Within HSE06@PBE, CdZnSSe (space group P3m1, trigonal) is found to have a computed smallest direct gap of 1.420 eV. In experiments on Cd0.5Zn0.5S0.5Se0.5 (wurtzite, P63mc), the band gap is 2.43 eV (film, 300 K, optical transmission).
Mg₂Cd₄S₃Se₃ (space group P3m1, trigonal) was studied in HSE06@PBE, where its computed smallest direct gap equals 1.858 eV.
Within revPBE, Na2CO3 (space group C2/m) (+2% uniaxial strain along [001]) is found to have a computed smallest direct gap of 4.327 eV.
A 2D sheet of WSTe was studied in DFT-HSE06, where its computed smallest direct gap equals 2.193 eV.
Li₂SbNbO₆ (space group R3̄, rhombohedral) (+0.75% axial strain in the [0001] direction) was studied in GLLB-SC, where its computed smallest direct gap equals 5.580 eV.
Within DFT (LDA), zinc monoxide (ZnO) (space group P6₃/mmc, hexagonal) is found to have a computed smallest direct gap of 0.718 eV. When ZnO (P63mc) is measured, the band gap is 3.37 eV (powder, 10 K, photoluminescence).
Mg3ZnO4 (space group P4/mmm) (-3% uniaxial strain along [001]) was studied in DFT (LDA), where its computed smallest direct gap equals 4.042 eV.
PbSrTi2O6 (space group P4/mmm) was studied in DFT-HSE06, where its computed smallest direct gap equals 3.263 eV.
Sn4S5Se3 (space group Cm) was studied in HSE06@PBE, where its computed smallest direct gap equals 1.194 eV. As measured, SnS1.25Se0.75 (alloy, P-3m1) has an optical gap of 1.71 eV (300 K, piezoreflectance).
Within HSE06@PBE, AgNbO3 (space group Pm-3m) is found to have a computed smallest direct gap of 3.654 eV. Measurements on AgNbO3 (Pbcm) find a band gap of 2.8 eV (polycrystal, UV-vis absorption).
Within GW (G₀W₀@PBE), ordered Ga₀.₅Al₀.₅N (space group P3m1, trigonal) (biaxially strained by -1% in the (0001) plane) is found to have a computed smallest direct gap of 4.350 eV.
Within DFT-PBEsol, Ge3Si3N8 (space group P-6) (-1% uniaxial strain along [0001]) is found to have a computed smallest direct gap of 3.175 eV.